r2SCANh predicts that tetragonal YVO4 (No. 141) has a unit-cell edge length a of 7.111 angstrom and a lattice constant c of 6.270 angstrom. In the lab, YVO4 (I41/amd) shows a = 7.123, c = 6.291 Å (zircon).
vdW-DF3-opt2 gives trigonal Ba3Bi2TeO9 (No. 165) a unit-cell edge length a of 6.222 angstrom and a lattice constant c of 14.772 angstrom. As measured, it has a = 6.183, c = 14.864 Å (diffraction).
vdW-DF-cx predicts that cubic Ni2TaAl (No. 225) has a unit-cell edge length a of 5.931 angstrom. As measured, it has a = 5.949 Å (Cu2MnAl type).
vdW-DF2 gives monoclinic RbAuI3 (No. 12) a unit-cell edge length a of 13.369 angstrom, a unit-cell edge length b of 8.142 angstrom, a lattice constant c of 9.379 angstrom and a β of 116.27 degrees. When it is measured, a = 13.447, b = 7.873, c = 8.767 Å (single crystal, 200 K, single-crystal X-ray diffraction, on the paper's own axes).